| Compound | Symmetry | System | Functional | Remark | Result | measured |
|---|---|---|---|---|---|---|
| HgTe | P3221 | -1% biaxial strain in the (11-20) plane | r²SCAN | without LO-TO splitting | top optical phonon 176 cm⁻¹ | HgTe (zinc blende, F-43m): highest zone-centre phonon = 116 cm⁻¹ (film, 1.5 K, resonant Raman scattering) |
| Y2W2Se9 | P-1 | - | PBEsol | doubtful: the gap is so narrow that the bands may be inverted | hole mass (harmonic mean over directions) 0.980 m_e | - |
| ScGaAl3As5 | Imm2 | - | SevenNet-0 (machine-learned potential) | - | volume 24.5 Å³ per atom | - |
| V5Mo | P-3m1 | (0001) in-plane biaxial strain of -1.2% | HSE06 | without LO-TO splitting | top optical phonon 299 cm⁻¹ | - |